{"formula": "ordered Ge0.2Si0.8C", "sg": "I-4", "xc": "DFT (PBE)", "remark": "doubtful", "electron effective mass [mₑ]": 0.30}
{"formula": "B2 TiAl", "sg": "Pm-3m", "xc": "PET-OMAD-S (machine-learned potential)", "relative energy vs. the P3m1 polymorph [meV/atom]": -194.6}
{"formula": "YScNb2O8", "sg": "P2", "case": "-1.5% (001) biaxial strain", "xc": "DFT (PBEsol)", "distance from Y to its farthest first-shell neighbor [angstrom]": 2.413, "relative change in the (001) interplanar spacing [%]": 0.950}
{"formula": "B2NP", "sg": "P-6m2", "xc": "GLLB-SC", "electron effective mass [mₑ]": 0.11}
{"formula": "CaNi2Si2", "sg": "I4/mmm", "xc": "SevenNet-l3i5 (machine-learned potential)", "remark": "without LO-TO splitting", "highest Γ-point phonon frequency [cm^-1]": 343}
{"formula": "hcp lanthanum metal", "sg": "P63/mmc", "case": "-1.6% (0001) biaxial strain", "xc": "revPBE+D3(BJ)", "remark": "without LO-TO splitting", "highest Γ-point phonon frequency [cm^-1]": 88}
{"formula": "CuGaAsCl", "sg": "I212121", "xc": "DFT (PBE)", "distance from As to its farthest first-shell neighbor [angstrom]": 2.414}
{"formula": "HfWC2", "sg": "R-3m", "xc": "DFT-LDA", "mass per unit volume [g/cm^3]": 14.76, "mean nearest-neighbour distance [angstrom]": 2.196, "cell parameter a [angstrom]": 3.129, "lattice parameter c [angstrom]": 15.38, "average of the 6 shortest interatomic distances from the Hf site [angstrom]": 2.254}
{"formula": "ordered CdS0.5Se0.5", "sg": "P3m1", "case": "P3m1 atomic arrangement with 17% mixed pairs", "xc": "Stillinger-Weber (force field)", "cell volume per atom [Å3/atom]": 26}
{"formula": "Zr3N", "sg": "R-3c", "case": "-2.25% (0001) biaxial strain", "xc": "DFT (PBEsol)", "remark": "without LO-TO splitting", "highest Γ-point phonon frequency [cm^-1]": 528}
{"formula": "rock-salt TiC", "sg": "Fm-3m", "measured": "volume 10.13 Å³/atom (diffraction)", "xc": "AM05", "cell volume per atom [Å3/atom]": 10}
{"formula": "Ag3Cu5O4", "sg": "Cm", "case": "+3% (001) biaxial strain", "xc": "DFT (PBEsol)", "strain energy per atom [meV/atom]": 2.617, "half-trace of the in-plane stress tensor (compression negative) [GPa]": 1.016}
{"formula": "HfZr2TiO8", "sg": "C222", "xc": "DFT (PBE)", "cell volume per atom [Å3/atom]": 14}
{"formula": "cubic BaTiO3", "sg": "Pm-3m", "xc": "SevenNet-l3i5+D3(BJ) (machine-learned potential)", "relative energy vs. the Amm2 polymorph [meV/atom]": 5.96}
{"formula": "YTaTe4", "sg": "P-6m2", "case": "under 1.5 GPa pressure", "xc": "WC", "electronic density of states near the Fermi level (within about 0.2 eV) [states/eV per atom]": 0.936}
{"formula": "Ba2O3", "sg": "I41md", "xc": "PBE+D3", "min. optical phonon freq. at Γ (imag. as negative) [cm^-1]": 43.37}
{"formula": "WTeO", "case": "isolated sheet", "xc": "HSE06 hybrid DFT", "calculated E_gap [eV]": 0.9}
{"formula": "RuCoSi4", "sg": "R-3m", "case": "at 1.5 GPa", "xc": "r2SCAN meta-GGA", "cell volume per atom [Å3/atom]": 14}
{"formula": "Sc3Co2Ge3", "sg": "Cmcm", "case": "+1% biaxial strain in the (001) plane", "measured": "unstrained Sc3Co2Ge3 (Cmcm): volume 16.76 Å³/atom (diffraction)", "xc": "r2SCAN meta-GGA", "cell volume per atom [Å3/atom]": 17}
{"formula": "Mo4S5Se3", "sg": "P3m1", "xc": "optB88-vdW", "remark": "doubtful: the gap is so narrow that the bands may be inverted", "electron effective mass [mₑ]": 0.78}
{"formula": "CoNiGeSi", "sg": "P4mm", "xc": "DFT (PBEsol)", "remark": "without LO-TO splitting", "highest Γ-point phonon frequency [cm^-1]": 374}
{"formula": "ScB5N6", "sg": "R32", "case": "at 1.5 GPa", "xc": "PBE+D3(BJ)", "cell parameter a [angstrom]": 4.618, "lattice parameter c [angstrom]": 17.83, "mass per unit volume [g/cm^3]": 2.769, "mean nearest-neighbour distance [angstrom]": 1.506, "shortest N–neighbor distance in the first coordination shell [angstrom]": 1.381, "distance from N to its farthest first-shell neighbor [angstrom]": 1.541}
{"formula": "ordered Sn0.125Si0.375Ge0.5", "sg": "Amm2", "xc": "CHGNet 0.3.0 (machine-learned potential)", "cell volume per atom [Å3/atom]": 24}
{"formula": "LiAgB2C2", "sg": "P-3m1", "xc": "DFT (PBE)", "electronic density of states near the Fermi level (within about 0.2 eV) [states/eV per atom]": 0.085}
{"formula": "ordered Ga0.75Al0.25P", "sg": "P3m1", "xc": "r2SCAN meta-GGA", "calculated minimum vertical band gap [eV]": 1.893}
{"formula": "alpha-titanium", "xc": "DFT-LDA", "remark": "doubtful: it includes the strain energy of another functional's geometry", "energy relative to fcc [meV/atom]": -54.85}
{"formula": "InGaAlP3", "sg": "P3m1", "xc": "PET-MAD-S 1.6 (machine-learned potential)", "min. optical phonon freq. at Γ (imag. as negative) [cm^-1]": 61.62}
{"formula": "IrNi2Si6", "sg": "I4/mmm", "xc": "DFT-LDA", "electronic density of states near the Fermi level (within about 0.2 eV) [states/eV per atom]": 0.183}
{"formula": "VHfCN", "sg": "P4/mmm", "xc": "RPBE", "remark": "doubtful", "cell volume per atom [Å3/atom]": 11}
{"formula": "trigonal tellurium", "measured": "shear modulus 16 GPa (trigonal), Young's modulus 41 GPa, C11 32.57 GPa (trigonal, single crystal, 298 K), C12 9 GPa (single crystal, 293 K, ultrasonic), C13 25.7 GPa (single crystal), C33 70.8 GPa (trigonal, single crystal, 298 K)", "xc": "DFT-LDA", "remark": "doubtful", "G_VRH [GPa]": 25.72, "Young's modulus (Voigt–Reuss–Hill average) [GPa]": 63.92, "C11 [GPa]": 61.21, "C12 [GPa]": 15.53, "C13 [GPa]": 37.91, "C33 [GPa]": 95.17}
{"formula": "NaZn2", "sg": "P6/mmm", "xc": "PET-OMAD-S (machine-learned potential)", "C44 [GPa]": 16.03, "Poisson's ratio (Hill)": 0.253, "aggregate compressional wave velocity VP [km/s]": 3.544, "S-wave velocity of the polycrystalline material [km/s]": 2.039, "ΘD (elastic) [K]": 257.9}
{"formula": "HfMoN2", "sg": "Pmm2", "case": "using the WMoN2 cell parameters", "xc": "DFT (PBEsol)", "calculated E_gap [eV]": 0.0}